compound, symmetry, measured, method, V/N [Å3/atom]
La1 Pd1 Sb2, "P4/nmm, No. 129", -, rev-vdW-DF2, 25.5
Hf1 Mn1 Si1, "Pnma, No. 62", -, r²SCAN, 15.6
Cl3 Li1 Pb1, "Pnma, No. 62", -, r²SCAN, 22.8
Cd1 Cl2 O2 Pb2, "C2/m, No. 12", -, r2SCAN+rVV10, 21.4
Fe1 Ir5, "Cmmm, No. 65", -, r2SCAN+rVV10, 13.8
Co1 Ge4 Mn3 Pr2, "P-4m2, No. 115", -, PBEsol, 16.9
Al1 C1 Ta1 Ti1, "P-3m1, No. 164", -, r²SCAN, 14.1
Co8 N1, "Fm-3m, No. 225", -, r²SCAN, 10.2
Ir1 Si1 Y1, "Pnma, No. 62", -, r²SCAN, 17.9
Au3 Hf1 Te4, "P-43m, No. 215", -, r2SCAN+rVV10, 29.1
Li5YO4, P2/m, -, r²SCAN, 9.7
Ca1 Si1 Sr1, "Pnma, No. 62", volume = 30.63 Å³/atom (diffraction), r2SCAN+rVV10, 29.9
Co4 Ge6 Sc1, "R-3m, No. 166", -, r²SCAN, 14.2
B1 Rb1 S3, "P2_1/c, No. 14", volume = 23.33 Å³/atom (diffraction), r²SCAN, 23.9
post-perovskite CaIrO3, -, "volume = 11.34 Å³/atom (298 K, diffraction)", HSE06, 11.3
Y2MnFeO6, P21/c, -, r²SCAN, 11.2